Simulation summary

With DFT (PBEsol), we obtain for MgOsO4 (Pnc2) (remark: without LO-TO splitting) a maximum zone-center phonon frequency (no LO-TO splitting) of 767 cm^-1. Calculations on Rb2NbSeBr3F2 (Fmm2) with HISS yield an effective mass of electrons of 1.78 m_0. Calculations on Cu4AlSn (F-43m) with PET-MAD-S 1.6 (machine-learned potential) yield a heat of formation of 0.0 eV per atom. Calculations on Sr3CaSe8 (P2) (+0.8% uniaxial strain along [001]) with hybrid DFT (HSE06) yield an a-axis length of 8.754 Å, a b lattice parameter of 4.687 Å, a c of 9.336 Å, a crystallographic density D_x of 4.519 g/cc, a ⟨d_NN⟩ of 2.648 Å and a shortest Se–X distance (X in the first shell) of 2.409 Å. Calculations on TiNbSi4 (F222) with hybrid DFT (HSE06) yield a calculated band gap of 0.0 eV. Calculations on CsCdSbCl6 (P312) with PBEsol+D3(BJ) yield a relative permittivity ε_r (electronic contribution, averaged over directions) of 3.053, a static refractive index n(0) averaged over directions of 1.747 and a signed birefringence (n_ε − n_ω) of -0.179. With hybrid DFT (HSE06), we obtain for rock-salt TiC (Fm-3m) a density of electronic states g(E) within roughly 0.4 eV on either side of the Fermi level of 0.082 states/eV per atom. Measurements on BN (F-43m) at ambient pressure find a volume of 5.91 Å³/atom (diffraction). Calculations on rhombohedral BN (at 4.5 GPa) with DFT-LDA yield a cell volume per atom of 8 Å³ per atom. Calculations on MgY2Li (P4mm) with PET-OMat-S (machine-learned potential) yield an elastic constant C44 of 19.54 GPa, a Poisson's ratio (Voigt–Reuss–Hill average) of 0.291, a polycrystalline P-wave velocity of 4.034 km s⁻¹, a transverse wave speed c_T in a polycrystalline solid of 2.190 km s⁻¹ and a Debye temperature Θ_D from the average sound velocity of 242.9 K. With DFT (r2SCAN), we obtain for ordered GaSb0.25As0.75 (P-43m) (remark: without LO-TO splitting) a maximum zone-center phonon frequency (no LO-TO splitting) of 255 cm^-1. Calculations on Ti3Ni2Ga (P4/mmm) with BEEF-vdW yield a density of electronic states g(E) within roughly 0.2 eV on either side of the Fermi level of 1.154 states/eV per atom. Calculations on YTiHfIr2 (I-4m2) (keeping the YTiNbIr2 lattice) with DFT (PBEsol) yield a ρλ product along [001] of 15.85 10⁻¹⁶ Ω m². Calculations on YCo2Ge2 (I4/mmm) ((001) in-plane biaxial strain of +3%) with DFT (PBEsol) yield a lowest optical phonon frequency at Γ (imaginary shown as negative) of 133.1 cm^-1. When Zn2SiO4 (R-3) is measured, the formation enthalpy is -1643.1 kJ/mol (298 K). Calculations on Zn2SiO4-II with hybrid DFT (HSE06) (remark: doubtful: it includes the strain energy of another functional's geometry) yield a heat of formation of -2.2 eV per atom. With DFT (PBEsol), we obtain for TiAu2Sn (P4/mmm) a cell volume per atom of 18 Å³ per atom. With rVV10, we obtain for K2MoBr6 (R-3) a cell volume per atom of 31 Å³ per atom. Calculations on LuNbAl4 (F-43m) with PBEsol+DMFT yield a largest long-lived d-shell local moment in the paramagnetic state of 0.060 Bohr magnetons, a highest instantaneous on-site magnetic moment of the d electrons of 1.753 Bohr magnetons and a quasiparticle mass enhancement 1/Z of 1.089. Calculations on CaSc2ZrO6 (R-3) with hybrid DFT (HSE06) yield a calculated minimum vertical band gap of 6.098 eV. With DD-PBE0+SOC, we obtain for Y3AgO6 (P2/m) a calculated band gap of 2.7 eV. With DFT (PBEsol), we obtain for Zn3Cd2In2S8 (F222) a reciprocal of the direction-averaged inverse hole effective mass of 0.458 m_0, a Hill shear modulus of 22.22 GPa, a Young's modulus (Voigt–Reuss–Hill average) of 58.43 GPa, a highest Gamma-point phonon wavenumber of the calculated cell of 326.8 cm^-1, a mixing energy relative to Zn5In2S8 and Cd5In2S8 in the I-4m2 structure of 6.264 meV atom⁻¹ and a Poisson's ratio (Voigt–Reuss–Hill average) of 0.315. With HISS, we obtain for BaScSe2 (R-3m) (remark: without LO-TO splitting) a maximum zone-center phonon frequency (no LO-TO splitting) of 227 cm^-1. Calculations on TiW4 (R-3m) with DFT-LDA yield a density of electronic states g(E) within roughly 0.2 eV on either side of the Fermi level of 0.416 states/eV per atom. With hybrid DFT (HSE06), we obtain for Ti2Co (I4/mmm) (at 4 GPa) a lowest optical phonon frequency at Γ (imaginary shown as negative) of 237.0 cm^-1. Calculations on TiOs2Si (Fm-3m) with rSCAN yield a cell volume per atom of 14 Å³ per atom. With SCAN0, we obtain for K4ZnBiSb (R3m) (remark: doubtful: it includes the strain energy of another functional's geometry) a mixing energy relative to K4ZnSb2 and K4ZnBi2 in the R-3m structure of 0.703 meV atom⁻¹. With MN15, we obtain for Cs6Au2I3Br (C2) a calculated band gap of 4.6 eV. With PET-MAD-S 1.6 (machine-learned potential), we obtain for Ti2Al3 (P4/m) a K_0 of 104 GPa. With DFT (r2SCAN), we obtain for Sr2BiI (R-3m) a cell volume per atom of 41 Å³ per atom. With MACE-MPA-0 (machine-learned potential), we obtain for Cd3Hg5S6Se2 (P3m1) a Hill shear modulus of 13.92 GPa, a Young's modulus (Voigt–Reuss–Hill average) of 37.92 GPa, an elastic constant C11 of 65.16 GPa, an elastic constant C12 of 39.63 GPa, an elastic constant C13 of 31.24 GPa and an elastic constant C33 of 78.20 GPa. With GW (G0W0@r²SCAN), we obtain for Ba2H3Br (P-3m1) a calculated band gap of 4.0 eV. Calculations on NiCr2SnO6 (R3) with AM05 yield a calculated band gap of 0.9 eV. With DFT (PBEsol), we obtain for Ag2SbS3 (Imm2) a cell volume per atom of 23 Å³ per atom.